{"compound": "CuIn4GaO8", "space_group": "F-43m", "method": "DFT (PBEsol)", "atomic volume [Å³/atom]": 12.7}
{"compound": "ZnIn2GeO6", "space_group": "P-6m2", "method": "r2SCAN meta-GGA", "atomic volume [Å³/atom]": 12.0}
{"compound": "Cu3BrI2", "space_group": "Imm2", "method": "r2SCAN meta-GGA", "atomic volume [Å³/atom]": 25.7}
{"compound": "In3AlP3As", "space_group": "P3m1", "method": "HSE06 hybrid DFT", "atomic volume [Å³/atom]": 24.9}
{"compound": "SrMoPO2", "space_group": "P4/mmm", "system": "at 12 GPa", "method": "DFT (PBEsol)", "atomic volume [Å³/atom]": 14.3}
{"compound": "manganese fluorotitanate", "space_group": "Fm-3m", "method": "SOGGA", "atomic volume [Å³/atom]": 15.4}
{"compound": "1T-tantalum(IV) telluride", "space_group": "P-3m1", "method": "DFT-LDA", "atomic volume [Å³/atom]": 25.0, "lab value": "TaTe2 (C2/m): volume = 26.32 Å³/atom (diffraction)"}
{"compound": "HfOS", "space_group": "P213", "system": "-3% uniaxial strain along [001]", "method": "PET-OMat-S (machine-learned potential)", "atomic volume [Å³/atom]": 15.2}
{"compound": "NiCu3", "space_group": "Pmm2", "method": "AM05", "atomic volume [Å³/atom]": 11.0}
{"compound": "Ti2TaMo5", "space_group": "P4/mmm", "method": "MACE-MPA-0 (machine-learned potential)", "atomic volume [Å³/atom]": 16.1}
{"compound": "CdSn3O4", "space_group": "I4mm", "system": "at 8 GPa", "method": "rVV10", "atomic volume [Å³/atom]": 15.5}
{"compound": "Hf3NbO8", "space_group": "P-4m2", "method": "SevenNet-l3i5 (machine-learned potential)", "atomic volume [Å³/atom]": 11.3}
{"compound": "AgCu2Bi4", "space_group": "R-3m", "method": "r2SCAN meta-GGA", "atomic volume [Å³/atom]": 24.6}
{"compound": "CdO", "space_group": "Pm-3m", "system": "at 12 GPa", "method": "r2SCAN meta-GGA", "atomic volume [Å³/atom]": 11.4, "lab value": "CdO (Fm-3m) at ambient pressure: volume = 12.94 Å³/atom (diffraction)"}
{"compound": "Ag2AuCu5", "space_group": "Amm2", "system": "at 10 GPa", "method": "DFT (PBEsol)", "atomic volume [Å³/atom]": 12.7}
{"compound": "Ca2Fe2Ga2C", "space_group": "C2/m", "method": "DFT (PBEsol)", "atomic volume [Å³/atom]": 16.6}
{"compound": "UAs", "space_group": "P63/mmc", "method": "MACE-MPA-0 (machine-learned potential)", "atomic volume [Å³/atom]": 30.4, "lab value": "UAs (Fm-3m): volume = 23.96 Å³/atom (diffraction)"}
{"compound": "Zr2WAl", "space_group": "P4/mmm", "method": "r2SCAN meta-GGA", "atomic volume [Å³/atom]": 19.2}
{"compound": "IrRu3", "space_group": "Pm-3m", "method": "r2SCAN meta-GGA", "atomic volume [Å³/atom]": 13.8}
{"compound": "Ta3Pd2", "space_group": "I4/mmm", "system": "-1.5% biaxial strain in the (100) plane", "method": "EAM (force field)", "atomic volume [Å³/atom]": 17.2}
{"compound": "Ti8LiPdZn2", "space_group": "I4/mmm", "method": "r2SCAN meta-GGA", "atomic volume [Å³/atom]": 16.1}
{"compound": "RuSn2", "space_group": "Fm-3m", "method": "DFT (PBEsol)", "atomic volume [Å³/atom]": 21.0, "lab value": "RuSn2 (I4/mcm): volume = 19.37 Å³/atom (diffraction)"}
{"compound": "BaSr2RuSb2O6", "space_group": "P3m1", "system": "+2% biaxial strain in the (0001) plane", "method": "r2SCAN meta-GGA", "atomic volume [Å³/atom]": 16.4}
{"compound": "In3Ga4P3Sb4", "space_group": "R3m", "system": "+0.75% uniaxial strain along [0001]", "method": "PET-MAD-S 1.6 (machine-learned potential)", "atomic volume [Å³/atom]": 27.7}
{"compound": "Na2SeS", "space_group": "P6_3mc", "system": "+0.8% biaxial strain in the (10-10) plane", "method": "HSE06 hybrid DFT", "atomic volume [Å³/atom]": 24.1}
{"compound": "SnSi8C", "space_group": "R3m", "system": "at 9 GPa", "method": "DFT-LDA", "atomic volume [Å³/atom]": 17.2}
{"compound": "Cd7BeS6Se2", "space_group": "P3m1", "method": "DFT (PBEsol)", "atomic volume [Å³/atom]": 24.3}
{"compound": "In4SnC2Se", "space_group": "P-6m2", "method": "PET-OMat-S (machine-learned potential)", "atomic volume [Å³/atom]": 19.8}
{"compound": "SnGeSi2O8", "space_group": "P3", "method": "r2SCAN meta-GGA", "atomic volume [Å³/atom]": 17.8}
{"compound": "Fe3CoPtNi7", "space_group": "Pmmm", "method": "HSE06 hybrid DFT", "atomic volume [Å³/atom]": 11.7}
{"compound": "Hf3SiO8", "space_group": "I-42m", "method": "HSE06 hybrid DFT", "atomic volume [Å³/atom]": 10.5}
{"compound": "HfNbS4", "space_group": "P-3m1", "method": "rVV10", "atomic volume [Å³/atom]": 21.3}